crystal, space group, case, functional, volume [Å³ per atom], lab value
MgRuCuSn, F-43m, -, PET-OMat-S (machine-learned potential), 16, -
RbAlSi, P-6m2, -, rSCAN, 30, -
Y2Zn, I4/mcm, -, PBEsol, 26, -
MgGa2S2Te2, C2, -, PBEsol+D3(BJ), 25, -
ZrTaRu2, P4/mmm, -, rev-vdW-DF2, 16, -
Zn2C, P63/mmc, -, SevenNet-0 (machine-learned potential), 14, -
L12 Ni3Ge, Pm-3m, +1.6% axial strain in the [111] direction, PBEsol, 11, -
6H-ZnS, P63mc, -, PBEsol, 19, "ZnS (8-layer polytype, P63mc): volume = 19.71 Å³/atom (diffraction)"
ZnHgTi2O6, R3, +1.2% axial strain in the [0001] direction, r2SCAN, 11, -
NaAlS2, R-3m, -, r2SCAN, 21, -
rocksalt scandium monophosphide, Fm-3m, -, AM05, 18, volume = 18.74 Å³/atom (diffraction)
Mo6IrAl, Pm-3, -, HSE06, 15, -
Y2SeSCl2, Pmm2, -, r²SCAN+D3(BJ), 28, -
BeHgCdO3, Imm2, -, HSE06, 13, -
Pd4Al7In, P-43m, -, LDA, 17, -
BaCaPd2O6, Amm2, -, r2SCAN, 12, -